Simulation summary

## MnCoGe (space group P63/mmc), +2% biaxial strain in the (0001) plane
GGA-PBEsol results
volume: 12.1 Å³/atom

## monoclinic Zr2SnPtS8 (space group No. 12), -1.2% biaxial strain in the (100) plane
GFN1-xTB (tight binding) results
volume: 20.1 Å³/atom

## BeZnSe2 (space group R3m)
GGA-PBE results
volume: 20.4 Å³/atom

## cubic LaH2
r²SCAN results
volume: 15.1 Å³/atom
lab value: volume 15.09 Å³/atom (diffraction)

## tetragonal FePt3 (space group No. 123)
EAM (force field) results
volume: 13.9 Å³/atom
lab value: FePt3 (Pm-3m): volume 14.42 Å³/atom (diffraction)

## B2 RhAl (space group Pm-3m), at 15 GPa
rSCAN results
volume: 12.5 Å³/atom

## hexagonal Al4AsPO3 (space group No. 187)
MACE-MPA-0 (machine-learned potential) results
volume: 14.5 Å³/atom

## MoW2N3 (space group P-62c)
TPSS results
volume: 10.2 Å³/atom

## zinc-blende GaBi
r²SCAN results
volume: 31.9 Å³/atom

## rhombohedral La2YAlO6 (space group No. 148)
SevenNet-l3i5 (machine-learned potential) results
volume: 13.4 Å³/atom

## BaSrRu2O6 (space group Amm2), +3% uniaxial strain along [100]
GGA-PBE results
volume: 13.1 Å³/atom

## cubic NiSc (space group No. 221), +3% biaxial strain in the (001) plane
r²SCAN results
volume: 16.1 Å³/atom
lab value: unstrained NiSc (Pm-3m): volume 15.94 Å³/atom (diffraction)